Compound  Symmetry  System  Method  Computed band gap [eV]  experimental value
cesium lead tantalum oxide CsPb2Ta3O10  Amm2  -  HSE06 hybrid DFT  3.58  -
calcium bismuth oxide Ca3BiO  Pm-3m  -  r2SCAN meta-GGA  0.00  -
tantalum niobium nitride TaNb2N5  Cmc21  -  HSE06 hybrid DFT  1.90  -
lithium calcium copper arsenide LiCa3Cu2As3  Amm2  -  HSE06 hybrid DFT  1.05  -
Cd3O2Cl2  P21/c  -  HSE06 hybrid DFT  2.71  -
Ge2Se3Cl2  Cm  -  r2SCAN meta-GGA  1.24  -
AgI3O8  I-4  -  r2SCAN+rVV10  2.54  -
strontium cadmium oxide SrCd2O3  R3m  start: r²SCAN  GW (G₀W₀@r2SCAN)  2.12  -
KNaB10C2  P4/nmm  -  GW (G₀W₀@r2SCAN)  2.25  -
PbMgZn2Te4  R3m  -  HSE06 hybrid DFT  2.11  -
perovskite strontium hafnium sulfide  Pnma  -  HSE06 hybrid DFT  1.51  -
cesium mercury fluoride CsHgF  P4/nmm  -  HSE06 hybrid DFT  2.44  -
TlI-type stannous sulfide  -  -  HSE06 with spin-orbit coupling  0.62  SnS (herzenbergite, Pnma): band gap 1.1 eV (indirect)
strontium calcium aluminum selenide SrCaAl4Se8  P422  -  DD-r2SCANH with spin-orbit coupling  4.55  -
potassium barium niobium oxide KBaNbO4  P4/nmm  -  DD-r2SCANH with spin-orbit coupling  3.99  -
KHCO2  Cmcm  -  HSE06 hybrid DFT  6.12  -
Sr2(BH4)I3  R3m  -  r2SCAN meta-GGA  3.53  -
CaGaF5  C2/c  -  HSE06 hybrid DFT  8.52  -
strontium lanthanum titanium oxide SrLa4Ti4O15  P321  -  DFT (PBEsol)  2.74  SrLa4Ti4O15 (P-3c1): band gap 3.82 eV (powder, diffuse reflectance onset)
rubidium lithium tungsten oxide RbLiWO4  I-4  -  HSE06 hybrid DFT  6.51  -
MgCN2  R3m  -  HSE06 hybrid DFT  5.04  -
Tl2CdSe4  I-4  -  HSE06 hybrid DFT  0.91  band gap 0.84 eV (thiogallate type)
Zn4TeCl6  R3  -  HSE06 hybrid DFT  4.66  -
Sn3S2Br2  C2/m  -  HSE06 hybrid DFT  1.35  -